Simulation summary

We ran PBEsol on CaHgBr₂ in R3̄m (remark: without LO-TO splitting) and found that its highest zone-center phonon is 242 cm⁻¹. When Ca2CdTeO6 in R3 is calculated with PBEsol, the volume is 13 Å³ per atom. When Bi₈Pd₃Rh in C2/m is calculated with PET-MAD-S 1.6 (machine-learned potential), the elastic Debye temperature is 98.97 K. When K₂CaMgF₆ in Fm3̄m is calculated with HSE06, the theoretical smallest direct gap is 8.978 eV. When CsBaAs in P4/nmm is calculated with LDA (remark: without LO-TO splitting), the highest zone-center phonon is 136 cm⁻¹. When LaCuOS in P4/nmm (at p = 5 GPa) is calculated with PBEsol, the theoretical band gap is 1.5 eV. Measurements on LaCuOS (P4/nmm) at ambient pressure find a band gap of 3.1 eV. When Pb₄CdSTe₄ in R3m (+2.4% [112̄0]/[11̄00] shear strain) is calculated with HSE06 (remark: doubtful: the k-points may have missed a band edge, or a crossing of bands), the theoretical band gap is 1.0 eV. When Zr₂Co₂Ag in C2/m is calculated with r²SCAN, the lattice constant a is 8.507 Å, the lattice constant b is 5.276 Å, the lattice constant c is 4.257 Å, the density is 8.193 g/cm³, the mean distance to the nearest neighbour is 2.450 Å and the mean distance from Ag to its 4 nearest neighbours is 2.632 Å. When Li₃AuSe₂ in R3̄c is calculated with PBEsol, the elastic constant C13 is 17.08 GPa, the elastic constant C33 is 124.5 GPa, the elastic constant C44 is 13.95 GPa, the Poisson's ratio (Hill average) is 0.294, the longitudinal speed of sound in a polycrystal is 3.219 km/s and the transverse speed of sound in a polycrystal is 1.739 km/s. When Rb₂TlI₃ in Immm (-1.5% equibiaxial strain in (001)) is calculated with r²SCAN, the volume is 47 Å³ per atom. We ran PBEsol on Ti₂Zn₃Ga in Pmm2 (using the Zr₂Zn₃Ga cell parameters) and found that its density of states within about 0.2 eV of the Fermi level is 0.707 states/eV per atom, its Drude plasma energy (mean over directions) is 3.012 eV and its resistivity times mean free path, ρλ (mean over directions) is 16.34 10⁻¹⁶ Ω m². We ran r²SCAN+D3(BJ) on Zr₂S₂SeTe in P3m1 (+1% equibiaxial strain in (0001)) and found that its lowest optical phonon at the zone centre (negative if imaginary) is 25.84 cm⁻¹. When inverse Heusler Mn2RuSn in F-43m (-0.5% biaxial strain in the (111) plane) is calculated with HISS, the density of states within about 0.2 eV of the Fermi level is 0.294 states/eV per atom, the spin polarisation near the Fermi level is 41.37 % and the largest spin moment on one atom is 4.302 μB. When Sc4Sb3Se in Cmmm is calculated with HSE06 (remark: without LO-TO splitting), the highest zone-center phonon is 258 cm⁻¹. When VReSb₄ in Cm is calculated with TM, the density of states within about 0.2 eV of the Fermi level is 0.492 states/eV per atom. When SrSnSO₆ in P312 is calculated with HSE06 (remark: doubtful: it includes the strain energy of another functional's geometry), the formation energy is -1.6 eV per atom. When Ga₅Al₂SbAs₆ in R3m (uniaxially strained by +3% along [112̄0]) is calculated with r²SCAN, the volume is 24 Å³ per atom. When Ba₆TiO₈ in Fm3̄m is calculated with PET-MAD-S 1.6+D3(BJ) (machine-learned potential) (remark: without LO-TO splitting), the highest zone-center phonon is 530 cm⁻¹. We ran PET-OMat-S (machine-learned potential) on V₂MoTi in Immm and found that its volume is 15 Å³ per atom. When Bi₃Tl₃Se₂STe₃ in Cm is calculated with LDA (remark: doubtful: the gap is so narrow that the bands may be inverted), the electron effective mass is 0.18 electron masses. We ran HSE06 on GaAl₄As₄Sb in I4̄m2 and found that its theoretical band gap is 1.6 eV. When Rb₂HfCl₂I₄ in C2/m (uniaxially strained by +0.5% along [100]) is calculated with HSE06, the lattice constant a is 13.25 Å, the lattice constant b is 8.247 Å, the lattice constant c is 6.750 Å, the density is 4.245 g/cm³, the mean distance to the nearest neighbour is 2.873 Å and the shortest distance from Cl to its first shell of neighbours is 2.424 Å. When SnGeSe3 in R-3 is calculated with PBEsol, the formation energy is -0.2 eV per atom. When NiCu₃ in Pm3̄m is calculated with r²SCAN+rVV10, the volume is 11 Å³ per atom.